Q: What does PET-OMat-S (machine-learned potential) give for Mn₆Ga₂C [Fm3̄m]?
A: The compression modulus is 94 GPa.

Q: What does PBEsol give for MnInSi [Pnma]?
A: The compression modulus is 110 GPa.

Task: estimate the r²SCAN result for GaSe₂ [P1].
Answer: compression modulus 23 GPa

Q: What does r²SCAN give for Ba₂FeZnN [P4/mmm] (remark: not the ground state; doubtful)?
A: The compression modulus is 58 GPa.

Task: estimate the PBEsol result for Ba3Zn2Ge2 [Immm].
Answer: compression modulus 34 GPa

Q: What does PET-OMat-S (machine-learned potential) give for LiFeC2O6 [R-3] (remark: not the ground state)?
A: The compression modulus is 71 GPa.

Q: What does PET-OMat-S (machine-learned potential) give for CdFeIr₂ [Fm3̄m]?
A: The compression modulus is 198 GPa.

Task: estimate the PBEsol result for ZrTiGe₂Se₂ [P4mm] (in the ZrTiSi₂Se₂ lattice).
Answer: compression modulus 142 GPa

Q: What does PET-OMAD-S (machine-learned potential) give for TiNbSi₂As₂ [P4mm]?
A: The compression modulus is 138 GPa.

Task: estimate the PET-OMat-S (machine-learned potential) result for TaMoCo₄ [P3̄m1].
Answer: compression modulus 210 GPa

Q: What does PBEsol give for Pd3Au2Ga2 [C2/m]?
A: The compression modulus is 142 GPa.

Task: estimate the EAM (force field) result for Cu₄Al₃ [C2/m].
Answer: compression modulus 148 GPa

Q: What does PET-MAD-S 1.6 (machine-learned potential) give for Cu₂SiTe₃ [Cm] (atomic ordering with Cm symmetry)?
A: The compression modulus is 55 GPa.

Q: What does SevenNet-0 (machine-learned potential) give for TaAu2 [Cmmm]?
A: The compression modulus is 172 GPa.

Q: What does PBEsol give for MgCdSeTe [R3m]?
A: The compression modulus is 43 GPa.

Task: estimate the PBEsol result for Yb₂PdPtSb₂ [P4̄m2].
Answer: compression modulus 91 GPa

Task: estimate the PBEsol result for UPt₄Ag [F4̄3m].
Answer: compression modulus 225 GPa

Q: What does r²SCAN give for K₅CuO₂Te [P4/mmm]?
A: The compression modulus is 25 GPa.

Q: What does PET-OMat-S (machine-learned potential) give for TiPtNi₂Ge₂ [P4mm]?
A: The compression modulus is 162 GPa.

Task: estimate the HSE06 result for Ag₉Li [Pmmm].
Answer: compression modulus 76 GPa

Q: What does MACE-MPA-0 (machine-learned potential) give for V₃IrN [Pm3̄m]?
A: The compression modulus is 224 GPa.

Task: estimate the PBEsol result for Sc2InS [R-3m].
Answer: compression modulus 82 GPa

Q: What does HSE06 give for YCu [Cmcm]?
A: The compression modulus is 65 GPa.
When YCu (Pm-3m) is measured, the bulk modulus is 70.1 GPa (single crystal, from measured single-crystal elastic constants).

Q: What does PET-MAD-S 1.6 (machine-learned potential) give for Hg3Zn2CdSe3Te3 [Cm]?
A: The compression modulus is 45 GPa.

Task: estimate the PBEsol result for CaCoAgSi₂ [I4̄m2] (in the CaCoCuSi₂ lattice).
Answer: compression modulus 155 GPa

Q: What does PBEsol give for Pt5AgP [P4/mmm]?
A: The compression modulus is 238 GPa.

Q: What does PBEsol give for Sr₂AgAuBi₂ [P4̄m2]?
A: The compression modulus is 48 GPa.

Q: What does LDA give for SnBrI [Pnma]?
A: The compression modulus is 20 GPa.

Q: What does MACE-MPA-0+D3(BJ) (machine-learned potential) give for CaHgPH [R3̄m]?
A: The compression modulus is 52 GPa.

Q: What does PET-OMat-S (machine-learned potential) give for manganese(II) pyrovanadate (Mn₂V₂O₇) [C2/c]?
A: The compression modulus is 59 GPa.

Task: estimate the PET-OMat-S (machine-learned potential) result for CoNi₂InSb [P3m1] (in the PdNi₂InSb lattice).
Answer: compression modulus 80 GPa

Q: What does MACE-MPA-0 (machine-learned potential) give for HgAlN₃O₆ [R3]?
A: The compression modulus is 8 GPa.